Simulation summary

1. FeCoPt (P63/mmc), at 4.5 GPa: PBEsol lattice parameter a 4.057 Å, cell parameter along the c axis 5.148 Å, crystallographic density D<sub>x</sub> 14.02 g/cc, mean nearest-neighbour distance 2.420 Å, shortest center-to-vertex distance in the Fe coordination polyhedron 2.342 Å, longest Fe–neighbour distance in the first coordination sphere 2.673 Å
2. Sn<sub>2</sub>SeTe (Cm), +1% strain applied along the [100] axis: r²SCAN+rVV10 longest Te–neighbour distance in the first coordination sphere 3.368 Å, average transverse strain -0.118 %
3. Cu2CdSnSeTe3 (Cm): PBEsol mean atomic volume 28.1 Å³/atom
4. hcp Co (P63/mmc), spins 90° spiral: AM05 electronic density of states near the Fermi level (within about 0.4 eV) 1.673 states/eV per atom, highest spin moment of any atom 1.290 Bohr magnetons, energy referenced to the solution from a parallel initial spin alignment 119.9 meV per Co atom [measured: Co (P63/mmc): ordered moment = 1.71 μB (powder, for Co)]
5. IrCo<sub>3</sub>Ti<sub>4</sub>Sb<sub>4</sub> (P-43m): RS-DDH photon energy at which the absorption coefficient reaches 10 μm⁻¹ 1.924 eV, optical reflectance for 589 nm light 57.67 %, index of refraction at 589 nm 6.848, extinction coefficient at 589 nm 1.769, index of refraction at 193 nm 1.669, extinction coefficient at 193 nm 2.161
6. In<sub>2</sub>CoSi<sub>2</sub> (C2/m): TM electronic density of states near the Fermi level (within about 0.2 eV) 0.487 states/eV per atom
7. NiCoIrV (Pmmm): LDA net magnetization 0.16 Bohr magnetons per atom
8. Ni<sub>3</sub>CoSi<sub>2</sub> (P-6m2): r2SCAN lattice parameter a 3.868 Å, cell parameter along the c axis 4.904 Å, crystallographic density D<sub>x</sub> 7.609 g/cc, mean nearest-neighbour distance 2.302 Å
9. Mn6Al5Ge (Cmmm): PET-OMat-S (machine-learned potential) lowest optical-branch frequency at the BZ center (negative for an imaginary mode) -38.59 cm^-1
10. YMnRh2 (No. 47): PBEsol crystallographic density D<sub>x</sub> 8.885 g/cc, mean nearest-neighbour distance 2.772 Å, lattice parameter a 3.438 Å, unit-cell parameter b 4.348 Å, cell parameter along the c axis 4.371 Å, average Y-site bond length (12 nearest neighbors) 2.878 Å
11. W<sub>4</sub>Se<sub>5</sub>Te<sub>3</sub> (Cm), +2.4% strain applied along the [010] axis: r²SCAN+D3(BJ) lattice parameter a 27.65 Å, unit-cell parameter b 3.466 Å, cell parameter along the c axis 5.818 Å, crystallographic density D<sub>x</sub> 9.179 g/cc, mean nearest-neighbour distance 2.572 Å, shortest center-to-vertex distance in the Te coordination polyhedron 2.706 Å
12. GaRh<sub>2</sub>Mn (Fm-3m): OFR2 enthalpy of formation -0.55 eV atom⁻¹